DFT results

| crystal | space group | functional | calculated band gap [eV] | measured |
|---|---|---|---|---|
| SrGeO3 | R-3 | hybrid DFT (HSE06) | 5.29 | SrGeO3 (cubic perovskite, Pm-3m): band gap 2.7 eV |